formula  space group  system  theory  remark  result  measured
ZnV2O6  #5  Hf_{V} defect, 1 out of 8  DFT (PBE)  -  lattice constant a 10.35 Å; lattice constant b 3.681 Å; lattice constant c 6.960 Å; mean distance from the doped site to its 2 nearest neighbours 1.943 Å; change in volume per atom 2.879 %  -
CdMnTe2  #156  -  DFT (PBEsol)  not the ground state  lattice constant a 4.515 Å; lattice constant c 7.316 Å; density 5.431 g/cm³; mean distance to the nearest neighbour 2.726 Å; shortest distance between two atoms 2.689 Å  -
In3GaP3Sb  Pmm2  Sn substituting for In (next to 2 P and 2 Sb), 8.33% Sn  DFT (PBEsol)  -  lattice constant a 4.164 Å; lattice constant b 8.526 Å; lattice constant c 5.870 Å; mean distance from the doped site to its 4 nearest neighbours 2.720 Å; change in volume per atom 0.434 %  -
Sr2SbF  P4/mmm  -  DFT (PBEsol)  -  lattice constant a 5.117 Å; lattice constant c 4.358 Å  -
GeSi7  #25  -  DFT (PBEsol)  -  lattice constant a 3.861 Å; lattice constant b 7.720 Å; lattice constant c 5.459 Å  -
InGaAlSb3  #156  -  DFT (PBEsol)  -  lattice constant a 4.434 Å; lattice constant c 10.87 Å; density 5.178 g/cm³; mean distance to the nearest neighbour 2.684 Å; shortest distance between two atoms 2.659 Å  -
Mg2Si  Fm-3m  -  DFT (PBEsol)  -  lattice constant a 6.324 Å  a = 6.338 Å (antifluorite, 298 K)
TlPbI3  #63  -  DFT (PBE)  -  lattice constant a 4.695 Å; lattice constant b 15.50 Å; lattice constant c 11.99 Å; density 6.033 g/cm³; mean distance to the nearest neighbour 3.309 Å; mean distance from Tl to its 8 nearest neighbours 3.744 Å  a = 4.622, b = 14.871, c = 11.814 Å (295 K, powder X-ray diffraction, on the paper's own axes), density 6.6 g/cm³ (measured density)
alpha-MgH2  #136  In_{Mg} defect, 1 out of 16  r2SCAN meta-GGA  -  lattice constant a 4.503 Å; lattice constant c 3.021 Å; mean distance from the doped site to its 6 nearest neighbours 2.054 Å; change in volume per atom 2.429 %  -
cubic NaZnF3  -  -  DFT (PBE)  -  lattice constant a 4.058 Å; density 3.613 g/cm³; mean distance to the nearest neighbour 2.197 Å; mean distance from Na to its 12 nearest neighbours 2.869 Å  -
BaPtSb  #187  Fe_{Pt} defect, 1 out of 8  DFT (PBE)  -  lattice constant a 4.586 Å; lattice constant c 4.982 Å; mean distance from the doped site to its 3 nearest neighbours 2.577 Å; change in volume per atom 0.127 %  -
Ge4Si  C2/m  -  r2SCAN meta-GGA  -  lattice constant a 13.18 Å; lattice constant b 3.979 Å; lattice constant c 9.730 Å; β of the conventional cell 119.6 °  -
ScNbS2Se2  #156  -  PBE+D3(BJ)  -  lattice constant a 3.421 Å; lattice constant c 12.11 Å  -
Li2TaNbO6  #146  -  r2SCAN meta-GGA  -  lattice constant a 5.134 Å; lattice constant c 13.85 Å; density 6.048 g/cm³; mean distance to the nearest neighbour 1.927 Å; mean distance from Li to its 6 nearest neighbours 2.147 Å  -
HfSnO4  #109  N_{O} defect (next to 2 Hf and 1 Sn), N doping level: 12.5%  DFT (PBEsol)  -  lattice constant a 6.849 Å; lattice constant c 6.432 Å; mean distance from the doped site to its 3 nearest neighbours 2.137 Å; change in volume per atom 2.058 %  -
FeCo3PtNi3  Pmm2  Ir substituting for Co (site 2 of 2), 16.7% Ir  DFT (PBEsol)  -  lattice constant a 3.552 Å; lattice constant b 5.102 Å; lattice constant c 5.043 Å; mean distance from the doped site to its 12 nearest neighbours 2.554 Å; change in volume per atom 2.503 %  -
Ni  #225  Fe_{Ni} defect, 1 out of 27  DFT (PBE)  -  lattice constant a 3.522 Å; mean distance from the doped site to its 12 nearest neighbours 2.484 Å; change in volume per atom 0.254 %  -
MgCdTe2  #123  In_{Cd} defect, 1 out of 8  DFT-LDA  -  lattice constant a 4.188 Å; lattice constant c 5.921 Å; mean distance from the doped site to its 6 nearest neighbours 2.957 Å; change in volume per atom 0.451 %  -
NbRu2Al  #123  -  DFT (PBE)  -  lattice constant a 3.114 Å; lattice constant c 6.099 Å; density 9.040 g/cm³; mean distance to the nearest neighbour 2.669 Å; shortest distance between two atoms 2.659 Å  -
GeSe  -  2D form  DFT (PBE)  -  lattice constant a 3.974 Å; lattice constant b 4.256 Å; mean distance to the nearest neighbour 2.530 Å; height between the outermost atoms 2.603 Å; mean distance from Se to its 3 nearest neighbours 2.621 Å  -
BiSb3Te6  -  P_{Te} defect (site 3 of 6) in a sheet, 1 out of 18  DFT (PBEsol)  -  lattice constant a 4.219 Å; lattice constant b 23.68 Å; height between the outermost atoms 3.938 Å; mean distance from the doped site to its nearest neighbour 2.514 Å; change in area per atom -1.378 %  -
ScInAl2O6  #146  Sn_{Al} defect (site 1 of 2), 1 out of 8  DFT (PBE)  -  lattice constant a 5.218 Å; lattice constant c 13.61 Å; mean distance from the doped site to its 6 nearest neighbours 2.097 Å; change in volume per atom 3.850 %  -
vacancy-ordered double perovskite Cs2SnCl6  Fm-3m  -  DFT (PBEsol)  -  lattice constant a 10.33 Å; density 3.603 g/cm³; mean distance to the nearest neighbour 2.716 Å; shortest distance between two atoms 2.449 Å  a = 10.35 Å (K2PtCl6 type)
HfWC  #156  B_{C} defect, 1 out of 9  r2SCAN meta-GGA  -  lattice constant a 3.113 Å; lattice constant c 5.025 Å; mean distance from the doped site to its 6 nearest neighbours 2.231 Å; change in volume per atom 0.593 %  -